PET-OMat-S (machine-learned potential) run on 2-MnP4 in P-1 finished: atomic volume = 15 Å^3/atom; vs lab value: volume = 14.61 Å³/atom (diffraction)
PBE run on SiGe3 in R3m, (11-20) surface, 6.0 Å film, hydrogen-capped finished: excess energy per unit surface area vs. the bulk and free H₂ molecules = 0.285 J/m^2
PBEsol run on YSc2N3 in P-3m1 (remark: doubtful: it includes the strain energy of another functional's geometry) finished: E_form = -2.0 eV/atom
WC run on Si₂GeN₄ in P2₁/m, substitutional C on the N site (site 2 of 4), 1/16 substitution (remark: doubtful: it includes the strain energy of another functional's geometry) finished: substitution energy = 3.6 eV
PBE+D3(BJ) run on RbLuOS in R3m, (11-20) surface plane, film thickness 3.7 Å finished: IP = 4.8 eV
PBE run on niobium tantalum oxide NbTa₂O₆ in P-3m1 finished: E_form = -2.3 eV/atom
PBEsol run on titanium tantalum silicide TiTaSi₂ in P-6m2, (010) surface plane, film thickness 7.3 Å finished: γ_surf = 2.2 J/m^2
PBEsol run on ordered In₀.₇₅Al₀.₂₅P in Amm2 finished: atomic volume = 24 Å^3/atom
PET-OMAD-S+D3(BJ) (machine-learned potential) run on tin platinum sulfide SnPtS₄ in P2/m, 2D sheet, 2L finished: cleavage energy = 0.7 J/m^2
PBE run on Co-Cu compound CoCu in C2/m finished: E_form = 0.2 eV/atom
revPBE run on In-Ag compound InAg₃ in I4/mmm finished: calculated band-gap energy = 0.0 eV
PBEsol run on Al4Sb3As in P-43m finished: E_form = -0.2 eV/atom
PBE run on bcc In, (001) surface plane, film thickness 7.4 Å (remark: doubtful: it includes the strain energy of another functional's geometry) finished: γ_surf = 0.3 J/m^2; vs lab value: In (I4/mmm): mean surface energy = 0.63 J/m² (generally measured just below the melting point)
LDA run on ordered Sn₀.₅Ge₀.₅ in P3m1, neutral Sn vacancy (site 1 of 3), 24-atom host supercell finished: density of electronic states g(E) within roughly 0.4 eV on either side of the Fermi level = 0.215 states/eV per atom
PBE run on ordered ZnSe₀.₅Te₀.₅ in P3m1, neutral Te vacancy (site 2 of 3), 36-atom supercell, referenced to the pure elements finished: E_form = 2.8 eV
HSE06@PBE run on tetragonal ZrO₂ finished: calculated band-gap energy = 6.1 eV; vs lab value: band gap = 5.8 eV (tetragonal)
vdW-DF2 run on lanthanum scandium germanide La₃ScGe₃ in P-6m2, (11-20) surface plane, film thickness 11.7 Å (remark: doubtful: it includes the strain energy of another functional's geometry) finished: γ_surf = 1.0 J/m^2
SevenNet-0 (machine-learned potential) run on Zn₂CdGa₂GeO₈ in Cm finished: bulk modulus = 148 GPa
PBEsol run on C15 CaAl2 in Fd-3m finished: density of electronic states g(E) within roughly 0.4 eV on either side of the Fermi level = 0.517 states/eV per atom
WC run on TiTaRu2 in P4/mmm, (110) surface, 4.3 Å film finished: density of electronic states g(E) within roughly 0.2 eV on either side of the Fermi level = 0.789 states/eV per atom
rev-vdW-DF2 run on ordered TaS₀.₅Se₁.₅ in Pm, 2D sheet, 2L (remark: doubtful) finished: workfunction = 5.8 eV
MS2 run on niobium sulfide NbS in P-6m2, (11-20) surface plane, film thickness 8.2 Å finished: workfunction = 4.0 eV
PBE run on ζ′-Au₅Sn, neutral Au vacancy (next to 10 Au and 2 Sn), 24-atom host supercell (remark: doubtful) finished: density of electronic states g(E) within roughly 0.4 eV on either side of the Fermi level = 0.319 states/eV per atom
SevenNet-0+D3(BJ) (machine-learned potential) run on Cs₃BrI₂ in Cmmm, neutral Cs vacancy (next to 4 Br, 6 Cs and 4 I), 24-atom supercell, referenced to the pure elements finished: E_form = 2.8 eV